Calculated properties

| Formula | Space group | Case | Theory | Average volume per atom [Å³ per atom] | expt. |
|---|---|---|---|---|---|
| super-Cmcm indium antimonide | - | under uniaxial strain of -1.2% in the [001] direction | DFT-PBEsol | 26.8 | unstrained InSb (F-43m): volume 34.12 Å³/atom (diffraction) |
| PrNiSi | P4/nmm | - | DFT-PBEsol | 17.8 | - |